First-principles data

SCAN+rVV10 predicts that tetragonal RbMnSe2 (I-4m2, No. 119) has a density of states within about 0.2 eV of the Fermi energy of 0.433 states/eV per atom, a mean Fermi velocity ⟨v_F⟩ of 3.428 10⁵ m/s, a spin polarization near E_F of 100 % and a maximum spin magnetic moment on a single atom of 4.052 μ_B.
In experiments on CH4N2S (Pnma) at ambient pressure, the volume is 11.27 Å³/atom (diffraction). HSE06+D3 predicts that thiourea (CH4N2S) (Pnma, No. 62) (at 4.5 GPa) has a cell volume per atom of 9 A^3/atom.
GGA-PBEsol gives monoclinic Ga3In2N4Sb (Cm, No. 8) a density of states within about 0.2 eV of the Fermi energy of 0.180 states/eV per atom.
vdW-DF2 predicts that trigonal Ti2PdNi3Al2 (P3m1, No. 156) (-2% [1-100] uniaxial strain) has a density of states within about 0.2 eV of the Fermi energy of 0.737 states/eV per atom.
PBE0 gives monoclinic TiZr2S5Se (Cm, No. 8) (-2.25% (001) biaxial strain, out-of-plane dimension fixed) a strong-absorption edge at α = 10 × 10⁴ cm⁻¹ of 2.490 eV, an optical reflectivity at a wavelength of 589 nm of 32.37 %, an index of refraction at 589 nm of 3.638, an extinction coefficient k at 589 nm of 0.081, an index of refraction at 193 nm of 2.411 and an extinction coefficient k at 193 nm of 1.550.
GGA-PBEsol gives tetragonal Fe5Si2Ge (I4/mmm, No. 139) a cell volume per atom of 11 A^3/atom.
r²SCAN predicts that rhombohedral Sc3Fe2Co6Ni (R-3m, No. 166) has a net spin moment of 1.1 Bohr magnetons per atom.
PET-OMat-S+D3(BJ) (machine-learned potential) gives monoclinic Ba2UCu2S5 (C2/m, No. 12) a formation energy from the elements of -1.5 eV/atom.
GGA-PBEsol gives tetragonal Ag2CuGa2 (I4mm, No. 107) a cell volume per atom of 15 A^3/atom.
r²SCAN predicts that rhombohedral HfTi4C5 (R-3m, No. 166) (+1.5% [11-20] uniaxial strain) has a density of states within about 0.2 eV of the Fermi energy of 0.132 states/eV per atom, a strain-induced change in total energy of 3.374 meV atom⁻¹ and a σ (uniaxial, tension positive) of 6.705 GPa.
r²SCAN gives orthorhombic Rh5Sn3 (Cmmm, No. 65) ((001) biaxial strain, ε = -2.4%) a calculated bandgap of 0.0 eV.
HSE06+D3 predicts that trigonal Ga5Al3TeSe7 (P3m1, No. 156) has an a-axis length of 3.792 angstrom, a lattice parameter c of 33.24 angstrom, a ρ of 4.453 g/cm³, a mean NN distance of 2.468 angstrom, a shortest Te–X distance (X in the first shell) of 2.594 angstrom and a longest center-to-vertex distance in the Te coordination polyhedron of 2.594 angstrom.
LDA predicts that tetragonal Tl2SeCl4Br2 (I4/mmm, No. 139) (+3% (001) biaxial strain, out-of-plane dimension fixed) has a CBM effective mass of 0.61 m_e.
evGW@r2SCAN predicts that LaBi2O4I (P4/mmm) has a calculated bandgap of 2.5 eV.
MVS gives monoclinic CuP2WSe6 (C2, No. 5) (remark: doubtful: a missing or small moment may come from starting with too little spin, or none) a density of states within about 0.2 eV of the Fermi energy of 0.474 states/eV per atom.
PET-MAD-S 1.6 (machine-learned potential) gives orthorhombic BaLa2O4 (Cmcm, No. 63) (+0.75% [100] uniaxial strain) a cell volume per atom of 18 A^3/atom.
HSE06 gives La2TiZnTa2O2 (P-4m2) a density of states within about 0.2 eV of the Fermi energy of 0.873 states/eV per atom.
r2SCAN+rVV10 gives tetragonal LaFe2CoC (P4/mmm, No. 123) a net spin moment of 1.2 Bohr magnetons per atom.
PET-OMat-S (machine-learned potential) predicts that Ru2NiCu5 (P3m1) has a lowest optical-branch frequency at the BZ center (negative for an imaginary mode) of 41.21 cm^-1.
In experiments on MoO2 (P42/mnm), the volume is 11.02 Å³/atom (diffraction). GGA-PBEsol predicts that rutile molybdenum dioxide (P4_2/mnm, No. 136) has a cell volume per atom of 11 A^3/atom.
mBEEF gives trigonal Al4NP2Sb (P3m1, No. 156) a density of states within about 0.2 eV of the Fermi energy of 0.072 states/eV per atom.
r²SCAN gives orthorhombic Zr2TaNbGe2 (Immm, No. 71) ((001) biaxial strain, ε = +1.2%) a strain-induced change in total energy of 5.213 meV atom⁻¹ and an average in-plane stress (tensile positive) of 3.693 GPa.
MACE-MPA-0 (machine-learned potential) predicts that monoclinic Mn3Fe4Co (P2/m, No. 10) has a lowest optical-branch frequency at the BZ center (negative for an imaginary mode) of 86.21 cm^-1.
GGA-PBEsol predicts that Ag2HgGeSSe3 (Cm) (remark: doubtful: the gap is so narrow that the bands may be crossed or inverted) has a calculated bandgap of 0.0 eV.